Computed values

According to DFT (PBE), Ca₂BN₅ [R3̄m, #166] has a formation energy of -0.72 eV/atom.

At the r2SCAN meta-GGA level, ScTiC₂ [P6₃/mmc, #194] (no spin) shows a formation energy of -0.73 eV/atom.

At the r2SCAN meta-GGA level, Lu(BF4)F2 [I-4] shows a formation energy of -3.69 eV/atom.

According to r2SCAN+rVV10, Ca₂BeOsN₄ [I4̄, #82] (no spin) has a formation energy of -0.66 eV/atom.

At the r2SCAN meta-GGA level, NaMn2ScO6 [Pmc21] shows a formation energy of -2.46 eV/atom.

At the r2SCAN meta-GGA level, MoAlSi [P3₂12, #153] (no spin) shows a formation energy of -0.41 eV/atom.

At the r2SCAN meta-GGA level, K₈Cu₃O₈ [C2/m, #12] shows a formation energy of -1.12 eV/atom.

According to r2SCAN+rVV10, BrCl [Pbam] has a formation energy of -0.10 eV/atom.

At the r2SCAN+rVV10 level, K₃LiS₂ [R32, #155] shows a formation energy of -1.17 eV/atom.

According to PBE0, LiCaAlF₆ (LiCAF) has a formation energy of -3.75 eV/atom.

At the r2SCAN meta-GGA level, delafossite LaCuO2 [R-3m] shows a formation energy of -2.50 eV/atom.

According to r2SCAN meta-GGA, U₂Fe₂Sn [P4/mbm, #127] has a formation energy of 0.00 eV/atom.

According to r2SCAN+rVV10, KTbTe2 [R-3m] has a formation energy of -1.67 eV/atom.

According to r2SCAN meta-GGA, Ba₄Ni₃Ge₂₀ [Pm3̄n, #223] has a formation energy of -0.32 eV/atom.

According to r2SCAN meta-GGA, Th2GeO6 [Ccce] has a formation energy of -3.39 eV/atom.

At the r2SCAN+rVV10 level, MnHfN₂ [I4₁/amd, #141] shows a formation energy of -1.40 eV/atom.

According to r2SCAN+U, Ge2MoO6 [P42/mnm] has a formation energy of -1.93 eV/atom.

According to DFT (PBE), NaH2F3 [Cmcm] has a formation energy of -2.02 eV/atom. Experiment gives NaH2F3 (phase not stated) a formation enthalpy of -295.2 kcal/mol, or -2.134 eV/atom (single crystal, 298 K).

According to DFT (PBE), CrSeBr [F4̄3m, #216] has a formation energy of -0.65 eV/atom.

At the r2SCAN+rVV10 level, K₂PbCuCl₆ [P2₁/c, #14] shows a formation energy of -1.57 eV/atom.

At the r2SCAN+U level, MnFeF₅ [C2/m, #12] shows a formation energy of -2.73 eV/atom.

According to DFT (PBE), Cs₃Na₂ZrAs₃ [C2/m, #12] has a formation energy of -0.63 eV/atom.

According to optB86b-vdW, RhO(OH) [Pmn2₁, #31] has a formation energy of -0.97 eV/atom.

According to HSE06 hybrid DFT, wurtzite MgTe has a formation energy of -1.04 eV/atom. Experimentally, it has a formation enthalpy of -208 kJ/mol (powder, tabulated experimental enthalpy).

According to HSE06 hybrid DFT, Lu₄B₂O₉ [P2₁/c, #14] has a formation energy of -3.33 eV/atom.

At the HSE06 hybrid DFT level, SiO2 [I4/mcm] shows a formation energy of -2.49 eV/atom. Experimentally, SiO2 (alpha quartz, P3121) has a formation enthalpy of -910.94 kJ/mol.

At the r2SCAN meta-GGA level, NaCa₄(BO₃)₃ [Ama2, #40] shows a formation energy of -2.99 eV/atom.

According to r2SCAN meta-GGA, VCo₃B₆ [Amm2, #38] has a formation energy of -0.31 eV/atom.

According to r2SCAN+rVV10, Cs₂O₂ [Immm, #71] has a formation energy of -1.23 eV/atom. Measurements on it find a formation enthalpy of -497.87 kJ/mol (298.15 K).

According to r2SCAN+U, GaMoO3 [C2/m] has a formation energy of -2.06 eV/atom.

At the r2SCAN meta-GGA level, RbCoH₃ [Pm3̄m, #221] shows a formation energy of 0.12 eV/atom.

At the r2SCAN+U level, Li₂FeCrO₄ [I4̄m2, #119] shows a formation energy of -2.16 eV/atom.